Simulation summary

## Ag8Mg16Al7AsTe32 (I-42m, no. 121)
HSEsol results
formation energy per atom: -0.7 eV/atom

## Zr2CdIn3 (010) (Cmmm, no. 65)
r2SCAN results
r2SCAN molecular adsorption energy of NH3: -1.15 eV

## trirutile-type magnesium tantalate
HSE06 results
calculated minimum vertical gap between the valence and conduction bands: 4.48 eV
calculated electronic band gap E_g with SOC included: 4.45 eV
experimental value: optical gap = 4.28 eV (at an unstated temperature, from the absorption edge in transmission, on a single crystal)

## Zr2Ge (P-62m, no. 189)
r2SCAN results
ρ_calc: 6.94 g/cm^3
energy relative to competing phases: 28 meV atom⁻¹
cohesive energy: 5.87 eV/atom
Fermi-level density of states: 0.52 per eV per atom